DFT results

Formula	Space group	Case	Functional	Remark	Mean atomic volume [Å³/atom]	measured
magnesium mercury selenide (MgHgSe2)	#160	(10-10)-plane biaxial strain: -1%	DFT (LDA)	-	27	-
GaAlWO6	P-421m	-0.5% biaxial strain in the (001) plane	DFT-PBE	-	10	-
SnSi2O6	#21	under 7.5 GPa pressure	rigid-ion Morse (force field)	doubtful: it relaxed to a cell whose proportions differ from the given one's by over 8%	16	-
intermetallic CuCd	#221	-	optB88-vdW	-	16	-
AlBN2	#156	-	rev-vdW-DF2	-	8	-
GeSi3O8	#143	(0001)-plane biaxial strain: -2.4%	AM05	-	15	-
titanium tungsten nitride (TiWN2)	#164	under 15 GPa pressure	DFT-PBEsol	-	9	-
niobium tungsten molybdenum sulfide (Nb2WMoS8)	#156	(0001)-plane biaxial strain: +1%	r2SCAN+D3(BJ)	-	19	-
gallium selenide (GaSe)	#225	-	PET-MAD-S 1.6 (machine-learned potential)	-	20	GaSe (P63/mmc): volume = 24.24 Å³/atom (diffraction)
MoCaS2Cl	#119	-3% uniaxial deformation along [100]	PET-OMAD-S (machine-learned potential)	-	23	-
molybdenum titanium niobium nitride (MoTi3Nb2N6)	#123	-	DFT (r2SCAN)	-	10	-
Ni3TeO6	#146	-	MACE-MPA-0 (machine-learned potential)	-	11	volume = 10.34 Å³/atom (diffraction)